Computed values

Ba₂Sr₃Sb₃ (barium strontium antimonide) (#193) by r2SCAN+rVV10 -> volume 39.1 Å³ per atom
C₇H₈O₃ (#2) by r2SCAN+rVV10 -> volume 8.6 Å³ per atom [observed: volume 9.56 Å³/atom (293 K, diffraction)]
Ca2Pd3Si (R-3m) by r²SCAN -> volume 18.2 Å³ per atom
Y3PdPt2InSn2 (Amm2) by r²SCAN -> volume 21.6 Å³ per atom
ordered SrAu₂Ge₀.₅Si₁.₅ (#115) by r²SCAN -> volume 20.4 Å³ per atom
La₄Pt₇ intermetallic (#21) by r²SCAN -> volume 22.5 Å³ per atom
CaCo₄Ge₆ (calcium cobalt germanide) (#121) by r²SCAN -> volume 15.0 Å³ per atom
SrIrAl4Si2 (P4/mmm) by r²SCAN -> volume 18.5 Å³ per atom
EuRh(PO₄)₂ (#12) by r²SCAN -> volume 12.2 Å³ per atom
SrPb₂Br₆·5H₂O (#15) by r²SCAN -> volume 16.7 Å³ per atom
Hg₄OF₆ (#186) by r²SCAN -> volume 14.3 Å³ per atom [observed: volume 14.19 Å³/atom (diffraction)]
CeZnAsO (P4/nmm) by r²SCAN -> volume 18.5 Å³ per atom
Cs₂ScBr₅ (cesium scandium bromide) (#107) by r2SCAN+rVV10 -> volume 39.6 Å³ per atom
Ca2CuAu3Sn4 (P-4m2) by r²SCAN -> volume 23.5 Å³ per atom
TiNb₂Cu intermetallic (#99) by r²SCAN -> volume 16.2 Å³ per atom
KBiGeTe₃ (#156) by r2SCAN+rVV10 -> volume 33.0 Å³ per atom
LaFe4Al (Cmmm) by r²SCAN -> volume 16.4 Å³ per atom
Sr₃Sn₂Bi₄ intermetallic (#15) by r2SCAN+rVV10 -> volume 36.0 Å³ per atom
Mn3S4 (P-1) by r²SCAN -> volume 18.3 Å³ per atom
Mg₃Pd₄Zn₄ intermetallic (#139) by r²SCAN -> volume 15.2 Å³ per atom
Nd₃Ti₄O₁₂ (neodymium titanium oxide) (#62) by r2SCAN+U -> volume 12.1 Å³ per atom
SrLa2Mn2O7 (I4/mmm) by r2SCAN+U -> volume 13.0 Å³ per atom
HfZr₄Rh intermetallic (#12) by r²SCAN -> volume 21.0 Å³ per atom
AsI (#12) by r2SCAN+rVV10 -> volume 32.5 Å³ per atom